DFT results

fluorite CdF2 [No. 225] | SCAN (remark: without LO-TO splitting) | highest optical phonon frequency at Γ: 304 1/cm; vs measured: highest zone-centre phonon = 315 cm⁻¹ (300 K, Raman scattering)
trigonal PtSe2 [No. 164] | DFT (PBE) (remark: it relaxed far from the starting structure; without LO-TO splitting) | highest optical phonon frequency at Γ: 222 1/cm
cubic HgCr2S4 [No. 227] | B3LYP | calculated bandgap energy: 1.37 eV; vs measured: optical gap = 1.4 eV (optical absorption edge)
tetragonal Mn3Ta2O8 [No. 88] | r²SCANh | local spin moment on Mn: 4.27 μ_B
CdCl2-type NiI2 | r²SCAN+D4 | lattice constant a: 3.939 Å | c-axis lattice parameter: 19.931 Å; vs measured: a = 3.927 Å (CdCl2 type)
pyrite-type SiAs2 | LAK | atomic volume: 19.0 Å³/atom; vs measured: volume = 18.21 Å³/atom (diffraction)
tetragonal Li2B4O7 [No. 110] | PBE0 | static ε_r: 5.5; vs measured: static permittivity = 8.2 (single crystal, SAW substrate)
cubic InTe [No. 225] | revPBE | ΔH_f: -0.29 eV per atom; vs measured: InTe (I4/mcm): formation enthalpy = -17.2 kcal/mol (298 K)
fluorite-type SrCl2 [Fm-3m], on the r2SCAN+rVV10 structure | r²SCAN+rVV10 with independent particles and r²SCAN+rVV10's gap, where absorption reaches 1 per μm | calculated optical band gap: 6.23 eV; vs measured: band gap = 7.5 eV (Cl K and L2)
hübnerite (MnWO4) | rev-vdW-DF2 | atomic volume: 11.3 Å³/atom; vs measured: volume = 11.58 Å³/atom (diffraction)
zinc-blende AlAs [F-43m] | r²SCAN+D3 | high-frequency dielectric constant: 8.16; vs measured: electronic permittivity = 8.16 (zincblende)
karrooite (MgTi2O5) | revPBE+D3 | elastic stiffness c33: 246 GPa | elastic stiffness c44: 76.8 GPa | elastic stiffness c66: 48.9 GPa